| Crystal | Symmetry | Theory | Remark | ΔE<sub>f</sub> [eV per atom] | lab value |
|---|---|---|---|---|---|
| Co3 Ir1 Sb4 Se3 Te1 | R3 | vdW-DF | doubtful: it includes the strain energy of another functional's geometry | 0.0 | - |
| Na7LiTe4 | P-43m | LDA | doubtful: it includes the strain energy of another functional's geometry | -0.9 | - |
| As1 B2 In2 P3 | P3m1 | PET-OMAD-S (machine-learned potential) | - | 0.1 | - |
| F6 Li2 Si1 | P-31m | mBEEF | doubtful: it includes the strain energy of another functional's geometry | -3.3 | F6 Li2 Si1 (P321): formation enthalpy = -688.1 kcal/mol (298 K) |
| Al1 O8 Sc1 Ta2 | P2/m | MACE-MPA-0 (machine-learned potential) | - | -3.2 | - |
| Ca1 O3 Zr1 | R3c | HSE06 | - | -3.4 | Ca1 O3 Zr1 (Pnma): formation enthalpy = -1765.2 kJ/mol (298 K) |
| Ga1 K1 Te2 | I-42d | r2SCAN | - | -0.8 | - |
| In5 N3 P2 | R-3m | optPBE-vdW | - | 0.3 | - |
| Nb2 O8 Sr1 Ti1 | C2/m | mBEEF | - | -3.2 | - |
| Se4 Si3 | C2/m | r2SCAN | - | 0.0 | - |
| Al3 Pt4 Sn5 | P-43m | r2SCAN | - | -0.6 | - |
| Fe1 Ga3 | P4<sub>2</sub>/mnm | HSE06 | - | 0.1 | formation enthalpy = -99.2 kJ/mol, or -0.257 eV/atom (powder, 298 K, direct synthesis calorimetry) |